First-principles data

Formula, Space group, System, Theory, Remark, Result, measured
ordered Sn0.5Si0.5O2, P-6m2, -, r²SCAN, -, computed energy gap 3.55 eV, -
Sr2IrO2S2, Imm2, -, GGA-PBE, -, density 5.859 g cm⁻³; ⟨d_NN⟩ 2.295 Å; cell parameter a 3.989 Å; cell parameter along the b axis 4.603 Å; c-axis length 14.31 Å; average distance from the Ir site to its 3 nearest neighbors 2.016 Å, -
perovskite Ti3AlC, -, -, GGA-PBE, without LO-TO splitting, maximum zone-center phonon frequency (no LO-TO splitting) 684 cm⁻¹, -
tetragonal BTO, P4mm, (100) plane strained biaxially by -3%, rigid-ion Morse (force field), doubtful, lowest ω_opt(Γ) (< 0 if imaginary) 191.2 cm⁻¹, -
2H-tungsten diselenide, -, -, r²SCAN+D3(BJ), -, total (electronic + ionic) dielectric constant 12.0, static permittivity 16 (in the basal plane)
alpha-NaS, P-62m, +1.6% biaxial strain in the (0001) plane, PET-OMAD-S+D3(BJ) (machine-learned potential), -, cell volume per atom 21.3 Å³ per atom, unstrained NaS (R-3m): volume 26.23 Å³/atom (diffraction)
KAs4O6I, P6/mmm, (0001) plane strained biaxially by +1%, GGA-PBE, -, cell volume per atom 20.2 Å³ per atom, unstrained KAs4O6I (P6/mmm): volume 18.35 Å³/atom (diffraction)
BiSbO4, I41/a, at 2.5 GPa, GGA-PBE, doubtful, m_h* (harmonic average over directions) 1.505 m_0, -
Pm, Fm-3m, -, DFT-LDA, -, D(E) averaged from about 0.2 eV below to about 0.2 eV above E_F 1.392 states/eV per atom; Fermi-surface average of v_F 4.589 10⁵ m/s; shear modulus (VRH average) 19.62 GPa; E_VRH 50.65 GPa; elastic modulus C11 56.41 GPa; elastic modulus C12 32.28 GPa, -
CrHfN2, P4/mmm, -, PET-OMat-S (machine-learned potential), -, lowest ω_opt(Γ) (< 0 if imaginary) 115.8 cm⁻¹, -
GaAlCO, P3m1, -, MS2, "doubtful: the average over energy may be far from the value at the Fermi level itself, and can even change the other way", D(E) averaged from about 0.2 eV below to about 0.2 eV above E_F 0.103 states/eV per atom, -
HfSi6C4Ge3, R3m, -, LAK, -, D(E) averaged from about 0.4 eV below to about 0.4 eV above E_F 0.220 states/eV per atom, -
PdNi3Al4, P4/mmm, -, AM05, doubtful: it includes the strain energy of another functional's geometry, heat of formation -0.70 eV atom⁻¹, -
Ga2Se2Te, R3m, -, DFT-LDA, -, heat of formation -0.37 eV atom⁻¹, -
FeZnO2, C2/m, same cell size and shape as FeNiO2, GGA-PBEsol, doubtful, D(E) averaged from about 0.4 eV below to about 0.4 eV above E_F 0.557 states/eV per atom, -
SiGe, P3m1, "+1.5% uniaxial strain along [0001], other dimensions held", PET-OMat-S (machine-learned potential), without LO-TO splitting, maximum zone-center phonon frequency (no LO-TO splitting) 462 cm⁻¹, "Si0.5Ge0.5 (diamond-type random alloy, Fd-3m): highest zone-centre phonon 490 cm⁻¹ (film, 300 K, Raman scattering)"
CaPbTe2, P4/mmm, +2.4% biaxial strain in the (001) plane, TPSS, -, m_h* (harmonic average over directions) 0.184 m_0; E(ε) − E(0) 11.08 meV atom⁻¹; avg. in-plane stress (+ = tension) 2.181 GPa, -
Mn2MgB2, Cmmm, -, GGA-PBEsol, -, computed energy gap 0.00 eV, -
MgPt4Sn, F-43m, -, GGA-PBE, -, cell volume per atom 18.2 Å³ per atom, -
ordered InTe0.5Se0.25S0.25, Pm, -, MACE-MPA-0+D3(BJ) (machine-learned potential), -, cell volume per atom 31.7 Å³ per atom, -
CoAg3, Cmmm, -, SevenNet-0 (machine-learned potential), -, heat of formation 0.28 eV atom⁻¹, -
Ba10InAl10Bi, Pmm2, (001) plane strained biaxially by +0.8%, r²SCAN+SOC, -, D(E) averaged from about 0.4 eV below to about 0.4 eV above E_F 0.454 states/eV per atom, -
cubic Laves phase HfV2, -, -, r²SCAN, -, cell volume per atom 16.1 Å³ per atom, volume 16.54 Å³/atom (diffraction)
ordered Mg0.5Zn0.5SnO3, R3, (0001) plane strained biaxially by +0.75%, GGA-PBEsol, -, average electron effective mass 0.23 m_0, -
Zr3TiO8, I-42m, -, GGA-PBE, -, density 5.538 g cm⁻³; ⟨d_NN⟩ 1.987 Å; cell parameter a 5.060 Å; c-axis length 10.53 Å; average distance from the Ti site to its 4 nearest neighbors 1.864 Å, -
ordered Ga0.2Al0.8Sb, Imm2, "+1.5% biaxial strain in (100), no Poisson relaxation", PET-MAD-S 1.6 (machine-learned potential), -, E(ε) − E(0) 4.935 meV atom⁻¹; avg. in-plane stress (+ = tension) 1.735 GPa, -
Ca5Fe2Cd, I4/mcm, -, GGA-PBE, -, largest atomic spin magnetic moment 2.360 μB, -
CoPd, Cmmm, -, GGA-PBEsol, -, D(E) averaged from about 0.2 eV below to about 0.2 eV above E_F 0.996 states/eV per atom; spin polarisation near the Fermi level -72.36 %; largest atomic spin magnetic moment 1.887 μB, "CoPd (phase not stated): ordered moment 1.97 μB (for Co, neutron diffraction)"
Cu2CdSnTe2S2, Fmm2, (001) plane strained biaxially by +1%, AM05, -, E(ε) − E(0) 0.992 meV atom⁻¹; avg. in-plane stress (+ = tension) 0.617 GPa, -
ordered BeZnS1.5Se0.5, P3m1, -, HSE06@PBE, -, "computed direct gap E_g,dir 3.127 eV", -
body-centered cubic titanium, -, -, r²SCAN, doubtful: the cell is unstable against strain in DFT, elastic modulus C11 87.65 GPa; elastic modulus C12 123.2 GPa; elastic modulus C44 43.20 GPa, -
Lu2ScAlO6, R3, -, MACE-MPA-0 (machine-learned potential), -, cell volume per atom 11.7 Å³ per atom, -